Calculated properties

KUF6 (R-3) | GGA-PBEsol | E_form -3.40 eV/atom [lab value: KUF6 (C2/m): formation enthalpy = -2715 kJ/mol (298.15 K, solution calorimetry)]
BaRh3Zn2 (P6/mmm), (0001) plane strained biaxially by -2.4% | LDA | strain energy 15.64 meV atom⁻¹ | average in-plane normal stress (+ tensile, − compressive) -6.261 GPa
SrCaCo2In8 (Pmm2) | r²SCAN | mass per unit volume 7.072 g/cm³ | average nearest-neighbour interatomic distance 2.766 Å | unit-cell parameter a 4.255 Å | unit-cell edge length b 8.543 Å | c-axis lattice parameter 7.519 Å | mean bond length between the Co site and its 9 nearest neighbours 2.775 Å
Pt | MEAM (force field) | cell volume per atom 15.0 A^3/atom [lab value: volume = 15.09 Å³/atom (diffraction)]
BaCu3O4 (Cmmm) | GGA-PBEsol (remark: doubtful) | net spin moment 0.03 μB/atom
1T-Nb2CS2 (P-3m1), +0.75% shear strain between [1-100] and [0001] | mBEEF | N(E) within ~0.2 eV of EF 0.292 states/eV per atom
Au2Pb (Fd-3m) | LDA (remark: without LO-TO splitting) | highest-frequency Γ mode without LO–TO splitting 219 cm⁻¹
AuAlSiSe4 (I-4) | SCAN | conduction-band effective mass 0.18 m₀